Calculated properties

Crystal, Space group, Case, Method, Cell volume per atom [Å³/atom], experiment
Sc-Ni-Ga compound ScNi3Ga2, "C2/m, monoclinic", treated as non-magnetic, r2SCAN, 13.4, -
NiIn2, I4/mmm, -, r2SCAN, 19.5, -
TaSeS, P3m1, -, optB88-vdW, 21.1, -
NbSi (niobium silicide), "Pnma, orthorhombic", -, r²SCAN+rVV10, 15.3, -
Zr3WN6, Ibca, -, r2SCAN, 12.5, -
Ra2SrOsO6 (radium strontium osmium oxide), "Fm-3m, cubic", -, r2SCAN, 16.2, -
LaTaSi (lanthanum tantalum silicide), "P4/nmm, tetragonal", -, r2SCAN, 23.3, -
Ba3SrO4 (barium strontium oxide), "R3m, rhombohedral", -, r²SCAN0, 20.1, -
CsCuO (cesium copper oxide), "Cmcm, orthorhombic", -, r²SCAN+rVV10, 25.2, volume 25.60 Å³/atom (diffraction)
Sr-In compound SrIn, "Fdd2, orthorhombic", -, r2SCAN, 34.4, -
Ca7Ga3N2 (calcium gallium nitride), "Cmmm, orthorhombic", -, r²SCAN+rVV10, 22.8, -
Ag8Hg4Ge3VO16, "Cm, monoclinic", -, r2SCAN, 15.3, -
HgInPSe, Pmn21, -, r2SCAN, 27.3, -
Y2MoO6 (yttrium molybdenum oxide), "C2/c, monoclinic", -, r2SCAN, 12.8, volume 12.70 Å³/atom (diffraction)
Sc-Mg-Ga compound Sc5MgGa3, "P63/mcm, hexagonal", -, r2SCAN, 20.0, -
zinc-blende BeTe, -, -, HSE06+D3, 21.3, -
Sr-Ca-Ni compound SrCaNi, "P21/m, monoclinic", -, r²SCAN+rVV10, 32.0, -
AgCuZnSiTe4, I-4, -, r2SCAN, 28.2, -
Dy2ZnS4, Pnma, -, r²SCAN+rVV10, 23.5, -
ScGeTe3, "P21/m, monoclinic", -, r²SCANh, 30.8, -
CaMo2O4 (calcium molybdenum oxide), "I-4m2, tetragonal", -, HSE06, 12.0, -
Ag32Sn7ReSe32, Cm, -, r²SCAN+rVV10, 24.1, -
Ti2NbBi, P42/mmc, -, PBEsol, 18.3, -
Hf12Ti24C35S, "Pmmm, orthorhombic", treated as non-magnetic, r2SCAN, 11.1, -
Ba9Ca17MnO27 (barium calcium manganese oxide), "P3m1, trigonal", -, r²SCAN0, 15.7, -
PrTh, R-3m, -, r2SCAN, 34.2, -
rock-salt YN, -, -, r2SCAN, 14.7, volume 14.50 Å³/atom (diffraction)
Bi24SnGeO40, "P23, cubic", -, r²SCANh, 16.1, -
YCo9Si4 (yttrium cobalt silicide), "I4/mcm, tetragonal", -, r2SCAN, 12.1, -
Mn-Ga-Al compound MnGaAl2, "P42/mnm, tetragonal", -, r2SCAN, 16.3, -
NaCl-type LaSb, -, -, r²SCAN+rVV10, 34.8, volume 34.17 Å³/atom (diffraction)
NdGa, Cmcm, -, r²SCAN+rVV10, 26.0, volume 26.04 Å³/atom (diffraction)